Calculations on RbMg3ZnPAs2 (space group Pmm2, No. 25) with LDA yield a cell volume per atom of 22.9 A^3/atom. Calculations on NaLi2LaBi2 (space group P-3m1, No. 164) with r2SCAN yield a cell volume per atom of 25.9 A^3/atom. With PET-MAD-S 1.6 (machine-learned potential), we obtain for K2Ba2BiSb (space group P-4m2) (1 + 1 superlattice) a cell volume per atom of 47.6 A^3/atom. With TM, we obtain for LiKSO4 (space group I-4, No. 82) a cell volume per atom of 15.5 A^3/atom. Experiment gives LiKSO4 (P63) a volume of 14.12 Å³/atom (diffraction). With PET-OMat-S (machine-learned potential), we obtain for SnGe5Si2 (space group Cmm2) (+1.5% biaxial strain in the (001) plane) a cell volume per atom of 24.8 A^3/atom. Calculations on PdSe2F (space group C2221, No. 20) with MS-PBEl yield a cell volume per atom of 19.3 A^3/atom. With PET-MAD-S 1.6+D3(BJ) (machine-learned potential), we obtain for Ga2AlAs3 (space group P3m1, No. 156) a cell volume per atom of 22.5 A^3/atom. With HSE06, we obtain for K2HgSiSe4 (space group I-42m, No. 121) a cell volume per atom of 28.1 A^3/atom. Calculations on CaO2 (space group Cmcm) (-3% biaxial strain in the (001) plane) with HSE06 yield a cell volume per atom of 13.7 A^3/atom. Calculations on Zr3N2 (space group R-3m, No. 166) with OFR2 yield a cell volume per atom of 14.4 A^3/atom. Calculations on FrBiF6 (space group R-3, No. 148) with HSE06 yield a cell volume per atom of 21.6 A^3/atom. Calculations on TaNb2Co2Mo (space group Cmmm, No. 65) with PBEsol yield a cell volume per atom of 14.6 A^3/atom. Calculations on Fe2Co (space group Cmmm, No. 65) with vdW-DF2 yield a cell volume per atom of 12.2 A^3/atom. With LDA, we obtain for AgCuGa2Te3S (space group Cm, No. 8) (ε_biax = +3% in the (001) plane) a cell volume per atom of 25.5 A^3/atom. Calculations on LuIrF6 (space group R-3) with BLYP yield a cell volume per atom of 15.7 A^3/atom. Calculations on V2W (space group I4/mmm) with r2SCAN+SOC yield a cell volume per atom of 14.1 A^3/atom.